We ran PET-OMat-S (machine-learned potential) on tetragonal LaYGa<sub>2</sub> in P4/mmm (remark: without LO-TO splitting) and found that its highest phonon wavenumber at q = 0 (without LO–TO splitting) is 150 1/cm. When tetragonal HgSnAs<sub>2</sub> in I-42d is calculated with HSE06 (remark: without LO-TO splitting), the highest phonon wavenumber at q = 0 (without LO–TO splitting) is 231 1/cm. We ran r²SCAN+D3(BJ)-ATM on trigonal MgZn<sub>5</sub>O<sub>6</sub> in P-3m1 (at a pressure of 3 GPa) (remark: without LO-TO splitting) and found that its highest phonon wavenumber at q = 0 (without LO–TO splitting) is 634 1/cm. When tetragonal NaCuGaBO<sub>4</sub> in I-4 is calculated with HSE06 (remark: without LO-TO splitting), the highest phonon wavenumber at q = 0 (without LO–TO splitting) is 895 1/cm. We ran optPBE-vdW on HgTe in P42/mnm (+1.5% biaxial strain in the (001) plane) (remark: without LO-TO splitting) and found that its highest phonon wavenumber at q = 0 (without LO–TO splitting) is 121 1/cm. In experiments on HgTe (zinc blende, F-43m), the highest zone-centre phonon is 116 cm⁻¹ (film, 1.5 K, resonant Raman scattering). When monoclinic Sr<sub>2</sub>Al<sub>2</sub>O<sub>5</sub> in C2/m is calculated with r2SCAN (remark: without LO-TO splitting), the highest phonon wavenumber at q = 0 (without LO–TO splitting) is 755 1/cm. When RbTaAs2 in I-42d is calculated with PET-MAD-S 1.6 (machine-learned potential) (remark: without LO-TO splitting), the highest phonon wavenumber at q = 0 (without LO–TO splitting) is 344 1/cm. When tetragonal BaMnGa<sub>2</sub>Ge in P4/mmm ((100) biaxial strain, ε<sub>∥</sub> = +2.4%, ε<sub>⊥</sub> = 0) is calculated with HSE06 (remark: without LO-TO splitting), the highest phonon wavenumber at q = 0 (without LO–TO splitting) is 317 1/cm.